Simulation summary

kyawthuite (BiSbO₄) | r2SCAN+D4 | cell volume per atom: 12.9 Å^3/atom [expt.: volume = 12.86 Å³/atom (293 K, diffraction)]
HfO₂ with an O_3c vacancy next to two Ti atoms (Δμ(O) = −4.15 eV) | VASP (PBEsol, Makov-Payne) | trap depth of the first electron: 1.61 eV | relaxation energy E_rel of the first electron: 0.711 eV | E_B: 0.939 eV